First-principles data

We ran a hybrid's calculation of manganese's light (HSE06 ΔSCF on r²SCAN+U's structure, scaled to measurement) on post-perovskite CaPtO₃ and found that its Mn²⁺ emission energy is 2.175 eV.

We ran a hybrid's calculation of manganese's light (HSE06 ΔSCF on r²SCAN+U's structure, scaled to measurement) on MgCN₂ (R3̄m) and found that its Mn²⁺ emission energy is 1.694 eV.

When AgZn₂InS₄ (I4̄2m) is calculated with a hybrid's calculation of manganese's light (HSE06 ΔSCF on r²SCAN+U's structure, scaled to measurement), the Mn²⁺ emission energy is 2.047 eV.

We ran a hybrid's calculation of manganese's light (HSE06 ΔSCF on r²SCAN+U's structure, scaled to measurement) on Zn(C₂H₇ON₄)(PO₄) (P2₁/c) and found that its Mn²⁺ emission energy is 1.993 eV.

We ran a hybrid's calculation of manganese's light (HSE06 ΔSCF on r²SCAN+U's structure, scaled to measurement) on CdHCl₃ (P2₁/m) and found that its Mn²⁺ emission energy is 1.772 eV.

We ran a hybrid's calculation of manganese's light (HSE06 ΔSCF on r²SCAN+U's structure, scaled to measurement) on Ba₂CaTeO₆ (Fm3̄m) and found that its Mn²⁺ emission energy is 2.33 eV.

We ran a hybrid's calculation of manganese's light (HSE06 ΔSCF on r²SCAN+U's structure, scaled to measurement) on MgZrO3 (R3c) and found that its Mn²⁺ emission energy is 1.663 eV.

When Ca(OH)2 (P-3m1) is calculated with a hybrid's calculation of manganese's light (HSE06 ΔSCF on r²SCAN+U's structure, scaled to measurement), the Mn²⁺ emission energy is 1.627 eV.